When Ag$_{2}$ZnSnTe$_{4}$ (space group I$\bar{4}$) (temperature: 300) is calculated with Boltzmann equation in PET-MAD, on a structure that the potential relaxed and DFT didn't, the off-diagonal share of the lattice thermal conductivity at room temperature in an MLIP-based BTE calculation is 4.09 %, the four-phonon scattering fraction for heat-carrying phonons at room temperature (BTE, MLIP) is 21.4 %, the Λ at κ$_{cum}$/κ$_{L}$ = 0.5 (MLP-based phonon BTE, 300 K) is 85.5 nm, the a-axis lattice thermal conductivity at room temperature (BTE, machine-learned potential) is 1.86 W/mK, the lattice thermal conductivity along the b axis at room temperature from the Boltzmann transport equation with a machine-learning potential is 1.86 W/mK and the c-axis lattice thermal conductivity at room temperature from the Boltzmann transport equation with a machine-learned potential is 1.91 W/mK.
When BiRuIrTeSeS (space group P2$_{1}$) is calculated with HSE06 with spin-orbit coupling, the E$_{g}$ (HSE06+SOC) is 0.60 eV, the HSE06 spin splitting at the valence band maximum is 387 meV, the CBM spin splitting (HSE06) is 8 meV, the linear spin-splitting coefficient at the conduction band minimum (HSE06) is 0.30 eV Å, the proportion of Rashba-type spin texture at the CB edge calculated with HSE06 is 6 % and the fraction of the CBM spin texture along a single axis (HSE06) is 74 %.
When Cd$_{2}$GaSbS$_{2}$ (space group Cmc2$_{1}$) is calculated with r2SCAN+rVV10, the shear modulus μ is 22 GPa and the Young's modulus of elasticity is 59 GPa.
We ran DFT-r2SCAN on Zn2TiGeN4 (space group Pc) and found that its theoretical density is 5.46 g/cm³, its energy above the lowest-energy combination of other phases is 17 meV/atom and its E$_{coh}$ per atom is 4.52 eV per atom.
When Ba$_{3}$V$_{2}$S$_{8}$ (space group I$\bar{4}$3d) (temperature: 300) is calculated with Boltzmann equation in PET-MAD, on a structure that the potential relaxed and DFT didn't, the off-diagonal share of the lattice thermal conductivity at room temperature in an MLIP-based BTE calculation is 59.23 %, the four-phonon scattering fraction for heat-carrying phonons at room temperature (BTE, MLIP) is 9.7 %, the Λ at κ$_{cum}$/κ$_{L}$ = 0.5 (MLP-based phonon BTE, 300 K) is 3.1 nm, the a-axis lattice thermal conductivity at room temperature (BTE, machine-learned potential) is 0.35 W/mK, the lattice thermal conductivity along the b axis at room temperature from the Boltzmann transport equation with a machine-learning potential is 0.35 W/mK and the c-axis lattice thermal conductivity at room temperature from the Boltzmann transport equation with a machine-learned potential is 0.35 W/mK.
We ran r2SCAN, averaged at 300 K, over all directions on Na4PoO5 (space group P-1) and found that its ⟨m$_{h}$*⟩ is 18.14 m0.
We ran DFT-r2SCAN on the (211) face of Ra$_{2}$ZrTiO$_{6}$ (space group Fm$\bar{3}$m) and found that its ionization potential is 5.95 eV.
We ran DFT-r2SCAN on CsAgCuNbTe$_{4}$ (space group Ama2) and found that its E$_{f}$ is -0.61 eV per atom.
We ran DFT-r2SCAN on LiSc$_{2}$O$_{3}$ (space group Immm) (spin-orbit: if heavy) and found that its r2SCAN square-wire resistivity ρ (w = 8 nm, T = 300 K, any SOC correction included) is 28.9 micro-ohm cm.
We ran DFT-HSE06 on AlTaO4 (space group I41md) (temperature: 300) and found that its HSE06 BTE lattice thermal conductivity κ$_{L}$ in the best-conducting direction at room temperature is 10.97 W/mK, its average isotopically pure lattice thermal conductivity at room temperature (BTE, HSE06) is 10.86 W/mK, its 4ph share of the total scattering rate of heat-carrying phonons at room temperature (HSE06 phonon BTE) is 4.8 %, its phonon mean-free-path at a normalised accumulated thermal conductivity of 0.5 at room temperature (Peierls–Boltzmann equation, HSE06) is 42.0 nm, its lattice thermal conductivity κ$_{a}$ at room temperature (Boltzmann transport, HSE06 hybrid functional) is 10.97 W/mK and its HSE06-BTE κ$_{l}$ ∥ b at room temperature is 10.97 W/mK. In experiments on AlTaO4 (C2/m), the thermal conductivity is 3.9 W/(m K) (polycrystal, 94.5% dense, 298 K, laser flash with DSC heat capacity).
We ran DFT-r2SCAN on Sc$_{4}$N$_{3}$ (space group Pm$\bar{3}$m) and found that its theoretical density is 4.04 g/cm³, its energy above the lowest-energy combination of other phases is 89 meV/atom, its E$_{coh}$ per atom is 6.15 eV per atom and its DOS at E$_{F}$ is 0.49 per eV per atom.
When Ta$_{4}$Fe$_{5}$Sb$_{4}$ (space group P$\bar{4}$3m) is calculated with DFT-r2SCAN, the theoretical density is 11.59 g/cm³, the energy above the lowest-energy combination of other phases is 130 meV/atom and the E$_{coh}$ per atom is 5.07 eV per atom.